* NiAsO₃ in #1: Boltzmann equation in r2SCAN+U mean width of the phonons, as a share of their frequency, in r2SCAN+U at 300 K 2.0 %
* Mg4TeS3 in R3m, (11-23) surface: r2SCAN+rVV10 surface energy 0.7 J/m2
* MgAl₂GeN₄ in #121: G0W0 with the Wannier-Mott model (from r2SCAN) (remark: with the binding by the Wannier-Mott model) computed optical gap by G0W0 and the Bethe-Salpeter equation 5.22 eV, energy of the lowest direct exciton by G0W0 and the Bethe-Salpeter equation 5.22 eV
* W₆Mo in #148: r2SCAN meta-GGA volume 16 Å³/atom
* TaV2N3 in C2/m: r2SCAN meta-GGA magnetic moment 0.0 μB/atom
* tusionite (MnSn(BO₃)₂): Boltzmann equation in r2SCAN+U share of the lattice thermal conductivity that is tunnelling between modes at 300 K by the Boltzmann equation in r2SCAN+U 2.15 %, mean width of the phonons, as a share of their frequency, at 300 K by the Boltzmann equation in r2SCAN+U 1.18 %
* Ca₃Pd₄Ge₄ in #71: r2SCAN meta-GGA shear modulus 43 GPa, Young's modulus 113 GPa
* Rh₂Ge in #62: r2SCAN meta-GGA root-mean-square Fermi velocity 2.38 10⁵ m/s
* Tm4NiHg in F-43m, gap: HSE06, wavelength: 365, period: 40, width: 12, height: 150: r2SCAN, with independent particles film's refractive index n at 365 nm 1.60, film's extinction coefficient k at 365 nm 2.60
* Nd₅AsTe₄ in #166: r2SCAN+rVV10 density 7.06 g/cm³, energy above competing phases 16 meV/atom, states at Fermi level 0.51 per eV per atom
* Bi₃InTe₄ in #6: r2SCAN+rVV10 magnetic moment 0.0 μB/atom
* LiMg6 in R-3: r2SCAN meta-GGA formation energy 0.0 eV/atom
* Rh3Sn4 in C2/m: the Boltzmann equation for a metal (on r2SCAN's electron-phonon coupling, with PBEsol's spin-orbit correction) mean free path of electrons at 300 K 5.8 nm, phonon-limited resistivity at 300 K 26.34 μΩ cm, resistivity at 300 K of a square wire 8 nm wide in r2SCAN, with any correction for spin-orbit coupling 27.5 μΩ cm, Drude lifetime of the electrons at 300 K in r2SCAN, with any correction for spin-orbit coupling 8.6 fs, ratio of the highest to the lowest resistivity by direction in r2SCAN, with any correction for spin-orbit coupling 3.36, phonon-limited resistivity at 300 K along the best direction in r2SCAN, with any correction for spin-orbit coupling 18.16 μΩ cm
* MnAs₂O₆ in #162, (101̄2) slab: r2SCAN+U surface energy 0.9 J/m2
* Sr₄Ta₂O₉ in #165: r2SCAN meta-GGA electronic permittivity 3.56, lowest optical vibration at Γ 52 cm⁻¹, highest vibration at Γ, with the longitudinal shift 755 cm⁻¹
* BaCaTi₂O₆ in #38: HSE06 hybrid DFT formation energy -3.2 eV/atom
* Cu2CdSiSe2S2 in C2: HSE06 hybrid DFT computed least direct gap 1.88 eV
* Ba3CdTa2O9 in P-3m1: r2SCAN meta-GGA magnetic moment 0.0 μB/atom
* BiAlTeO6 in P312: HSE06 hybrid DFT magnetic moment 0.0 μB/atom
* Fe3Al2Ge in P63/mmc: r2SCAN meta-GGA shear modulus 76 GPa, Young's modulus 193 GPa
* Zr₃Ni₃Sb₄ in #220: Boltzmann equation in r2SCAN share of the lattice thermal conductivity that is tunnelling between modes at 300 K by the Boltzmann equation in r2SCAN 8.00 %, ratio of the best direction's lattice thermal conductivity to the worst's at 300 K by the Boltzmann equation in r2SCAN 1.00, lattice thermal conductivity in its worst direction at 300 K by the Boltzmann equation in r2SCAN 3.82 W/(m K), mean width of the phonons, as a share of their frequency, in r2SCAN at 300 K 0.8 %, mean lattice thermal conductivity at 300 K by the Boltzmann equation in r2SCAN 3.82 W/(m K) [experiment: thermal conductivity 4.3 W/(m K) (polycrystal, 295 K, measured total thermal conductivity)]
* Sm₂Pd₂In in #127: r2SCAN meta-GGA phonon-limited resistivity at 300 K along the best direction 38.31 μΩ cm
* GaAl₃N₄ in #8, (1 0 1̄) slab: r2SCAN meta-GGA surface energy 2.3 J/m2
* stannite AZTS: HSEsol static dielectric constant 9
* gadolinium manganite (GdMnO₃) in #62: r2SCAN meta-GGA formation energy -3.0 eV/atom
* Cu₂Zn₃(PO₄)₄ in #1, spin polarisation off: r2SCAN+U formation energy -1.9 eV/atom
* TbCrTeO₆ in #163: r2SCAN+U bulk modulus 164 GPa
* α'-distrontium silicate in #62: HSE06 hybrid DFT computed band gap 6.2 eV
* NiPdTe in #62: r2SCAN+rVV10 volume 16 Å³/atom
* L12 trinickel silicide: r2SCAN meta-GGA density 8.13 g/cm³, energy above competing phases -16 meV/atom, states at Fermi level 0.51 per eV per atom [experiment: density 7.905 g/cm³ (Cu3Au type)]
* Sc₂GeO₅ in #15: r2SCAN with the gap of HSE06, with independent particles film's extinction coefficient k at 365 nm 0.00, film's refractive index n at 365 nm 1.97
* Sc₃Sb₂Se in #12: r2SCAN meta-GGA volume 24 Å³/atom